DFT results

Task: estimate the the Wannier-Mott model (on r2SCAN's masses and permittivity) result for B20 RuGe (remark: by the Wannier-Mott model).
Answer: computed exciton binding energy included in the optical gap 0.01 eV

Q: What does r2SCAN meta-GGA give for BiTiRuO6 [P312]?
A: The cell volume per atom is 13 Å^3/atom.

Task: estimate the HSE06 hybrid DFT result for CdAlSbTe [R3m].
Answer: cell volume per atom 32 Å^3/atom

Q: What does r2SCAN+rVV10 give for covellite CuS [P63/mmc]?
A: The crystal density is 4.80 g/cm³, the energy above the convex hull of competing phases is 8 meV per atom, the crystal binding energy relative to isolated atoms is 3.89 eV/atom and the density of states at the Fermi level is 0.27 per eV per atom.
Measurements on CuS (P63/mmc) find a density of 4.6 g/cm³ (hexagonal, 298 K) and a cohesive energy of 668 kJ/mol (heats of formation).

Task: estimate the r2SCAN meta-GGA result for CdIn2SiAs4 [I-4].
Answer: computed energy gap 0.3 eV

Q: What does r2SCAN meta-GGA give for the (0001) surface of MgPtO3 [R-3]?
A: The IP is 5.8 eV.

Q: What does r2SCAN meta-GGA give for K2LiVO4 [C2/m]?
A: The bulk elastic modulus is 41 GPa.

Q: What does HSE06 hybrid DFT give for NaIrS2 [R-3m]?
A: The computed Eg (direct) is 2.29 eV.

Task: estimate the DFT (PBEsol) result for Zr5Ru19P12 [P-62m].
Answer: bulk elastic modulus 258 GPa

Q: What does G₀W₀@r2SCAN give for rocksaline MgMoN2?
A: The lowest direct r2SCAN+G0W0 bandgap is 2.29 eV and the ΔEg (direct minus fundamental, G0W0 from r²SCAN) is 1.02 eV.

Task: estimate the r2SCAN meta-GGA result for LaO(NO3) [Pmmn].
Answer: cell volume per atom 13 Å^3/atom

Q: What does r2SCANh give for RbCu2S3 [C2/m]?
A: The computed energy gap is 1.3 eV.

Q: What does r2SCAN meta-GGA give for ThRu [Cmcm]?
A: The net magnetization is 0.0 μB/atom.

Q: What does r2SCAN meta-GGA give for monoclinic FeNbO4 [P2/c]?
A: The crystal density is 5.40 g/cm³, the energy above the convex hull of competing phases is -2 meV per atom and the crystal binding energy relative to isolated atoms is 6.13 eV/atom.

Q: What does HSE06 hybrid DFT give for δ′-SrSiO3?
A: The computed energy gap is 6.5 eV.

Q: What does r2SCAN meta-GGA give for CdCN2 [R-3m]?
A: The computed energy gap is 2.8 eV.

Task: estimate the HSE06 hybrid DFT result for LiNbO3-type MgTiO3.
Answer: computed Eg (direct) 5.31 eV
Experiment gives MgTiO3 (geikielite, R-3) a band gap of 3.7 eV.

Task: estimate the r2SCAN meta-GGA result for beta-Sr2SiO4 [P21/c].
Answer: bulk elastic modulus 92 GPa

Q: What does r2SCAN+rVV10 give for PbLa2Br2 [R-3m] (no spin)?
A: The cell volume per atom is 39 Å^3/atom.

Q: What does r2SCAN meta-GGA give for Dy3Fe6Ge5 [Immm]?
A: The shear modulus is 71 GPa and the modulus of elasticity is 173 GPa.

Task: estimate the r2SCAN with independent particles and G0W0's gap, where absorption reaches 1 per μm result for Mg3WN4 [Pmn21] (gap: G0W0, wavelength: 589, thickness: 500) (remark: by direct transitions alone, 0.22 eV above the indirect gap).
Answer: E(α = 1 μm⁻¹) 5.48 eV

Q: What does r2SCAN meta-GGA give for DyNiSn [Pnma]?
A: The crystal density is 9.38 g/cm³, the energy above the convex hull of competing phases is -43 meV per atom and the density of states at the Fermi level is 0.53 per eV per atom.

Q: What does r2SCAN+rVV10 give for K2TeBr4 [I4/mmm]?
A: The enthalpy of formation is -1.3 eV/atom.

Q: What does r2SCAN meta-GGA give for Y5Zr3N8 [R-3m]?
A: The shear modulus is 148 GPa and the modulus of elasticity is 358 GPa.

Q: What does r2SCAN meta-GGA give for the (100) surface of Mg2GeO4 [Fd-3m]?
A: The IP is 7.7 eV.

Task: estimate the r2SCAN meta-GGA result for ZrMn2 [P63/mmc].
Answer: enthalpy of formation -0.2 eV/atom
Experimentally, it has a formation enthalpy of -74.1 kJ/mol (powder, high-temperature direct synthesis calorimetry).

Task: estimate the r2SCAN meta-GGA result for HfMnFe4 [F-43m].
Answer: enthalpy of formation -0.1 eV/atom

Task: estimate the a learned potential, quasi-harmonic to first order, on a structure that the potential relaxed and DFT didn't result for ZnAlSbTe [R3m].
Answer: mean linear thermal expansivity at 300 K calculated with a machine-learned force field (MLFF) 6.2 ×10⁻⁶ K⁻¹, MLIP-predicted mean CLTE, 300 K to 1000 K 6.8 ×10⁻⁶ K⁻¹, Grüneisen parameter γ at 300 K (MLIP) 0.76, (∂P/∂T)_V at 300 K from a machine-learned interatomic potential 1.03 MPa/K, αa(300 K) from a machine-learned interatomic potential 6.2 ×10⁻⁶ K⁻¹ and b-axis CTE at 300 K (ML potential) 6.2 ×10⁻⁶ K⁻¹

Task: estimate the DFT (HSE06) result for ZnVO3 [C2/c].
Answer: HSE06 starting-point band gap for G0W0 1.88 eV

Task: estimate the r2SCAN meta-GGA result for TiCuSi [Pnma].
Answer: enthalpy of formation -0.6 eV/atom

Task: estimate the DFT (PBEsol) result for the (111) facet of BaN2 [C2/c].
Answer: work function 2.1 eV

Task: estimate the PBEsol+DMFT at 600 K with a fixed double counting, paramagnetic result for Fe2CuSn2 [Pmma].
Answer: DMFT gap in the paramagnetic phase 0.0 eV, m*/m_band (DMFT) 3.07, γ per formula unit (DMFT) 35.8 mJ/(mol K²), highest DMFT-calculated instantaneous local moment along the quantization axis 2.17 μ_B and long-time local moment from DMFT 1.49 μ_B